Calculated properties

(001) CoNi6Pt5 surface (Immm), 16.8 Å film
functional: r²SCAN
theoretical E_g: 0.0 eV

Ni3Cu (C2/m), (010) surface, 3.7 Å film
functional: r²SCAN
E_surf: 2.3 J/m2

MnHfF6 (R-3), (10-10) surface, 8.3 Å film
functional: r²SCAN
magnetic moment per atom: 0.6 μB/atom

NiTi3 (Imm2), Pt substituting for Ni, 1 in 9
functional: r²SCAN
density of states within about 0.4 eV of the Fermi energy: 1.097 states/eV per atom

(11-20) AuSiY surface (P-6m2), 10.7 Å film
functional: HSE06
remark: doubtful: it includes the strain energy of another functional's geometry
E_surf: 1.5 J/m2

α-PbO2-type SnO2 (Pbcn), Ag substituting for Sn, 1 in 8
functional: GW (G0W0@r2SCAN)
theoretical max. energy gap near E_F: 1.353 eV
theoretical energy of the lowest unoccupied state relative to the highest occupied state: 1.353 eV
lab value: SnO2 (Pbcn): band gap = 3.74 eV (film, optical transmission)

ordered ZnS0.375Se0.25Te0.375 (Pm)
functional: LDA
theoretical max. energy gap near E_F: 0.716 eV
theoretical energy of the lowest unoccupied state relative to the highest occupied state: 0.716 eV

CoNbP (Pnma)
functional: MS-PBEl
remark: doubtful: it includes the strain energy of another functional's geometry
ΔH_f: -0.9 eV per atom